Computed values

rubidium scandium indium bromide Rb₂ScInBr₆ [R3̄, no. 148] | hybrid DFT (HSE06) | calculated smallest direct gap: 3.363 eV
orthorhombic SnS [Pnma, no. 62], -2.4% isotropic strain within the (010) plane | DFT (LDA) | calculated smallest direct gap: 0.969 eV [experiment: unstrained SnS (orthorhombic puckered-layer (Pmcn), Pnma): smallest direct gap = 1.28 eV (300 K, polarized reflection/transmission)]
NaCuZnSnSe₄ [I4̄, no. 82] | hybrid DFT (HSE06) | calculated smallest direct gap: 1.335 eV | hole mass (harmonic mean over directions): 0.438 m_e
TeBr₃ [Cm, no. 8], under an applied pressure of 1 GPa | LC-ωPBE | calculated smallest direct gap: 7.300 eV
Ba₂Ag₅LaSe₅S [Cm, no. 8] | rev-vdW-DF2 | calculated smallest direct gap: 1.146 eV
mercury zinc telluride HgZn₂Te₃ [Imm2, no. 44] | CAM-B3LYP | calculated smallest direct gap: 3.615 eV
calcium magnesium nitride Ca₂MgN₂ [C2/m, no. 12], -1% isotropic strain within the (001) plane | hybrid DFT (HSE06) | calculated smallest direct gap: 1.204 eV | energy relative to the unstrained cell: 1.752 meV/atom | mean in-plane stress, positive in tension: -1.631 GPa
beta-GaN, under an applied pressure of 12 GPa | DFT (r2SCAN) | calculated smallest direct gap: 2.485 eV [experiment: GaN (cubic, F-43m) at ambient pressure: band gap = 3.3 eV]
15R-ZnS [R3m, no. 160] | DSH | calculated smallest direct gap: 4.056 eV [experiment: ZnS (β, F-43m): band gap = 3.66 eV]
Ge₂Si [P3m1, no. 156], -1.5% isotropic strain within the (0001) plane | HSEsol | calculated smallest direct gap: 1.640 eV
ordered CdS₀.₄Te₀.₆ [I4̄m2, no. 119] | TASK | calculated smallest direct gap: 1.859 eV
gallium aluminum nitride GaAl₂N₃ [P4/nmm, no. 129], under an applied pressure of 10 GPa | hybrid DFT (HSE06) | calculated smallest direct gap: 4.200 eV [experiment: GaAl2N3 (alloy, P63mc): band gap = 4.87 eV (film, optical transmittance and reflectance)]
ordered Hg₀.₄Cd₀.₆S₀.₈Se₀.₂ [R3m, no. 160], +1% isotropic strain within the (0001) plane | hybrid DFT (HSE06) | calculated smallest direct gap: 0.767 eV | energy relative to the unstrained cell: 1.576 meV/atom | mean in-plane stress, positive in tension: 0.953 GPa
PbN3Cl [P21/m] | HISS | calculated smallest direct gap: 4.208 eV
SrBaPCl [P3m1, no. 156] | hybrid DFT (HSE06) | calculated smallest direct gap: 2.358 eV
lithium zinc bromide Li₂ZnBr₄ [P4̄2m, no. 111] | DSH | calculated smallest direct gap: 6.777 eV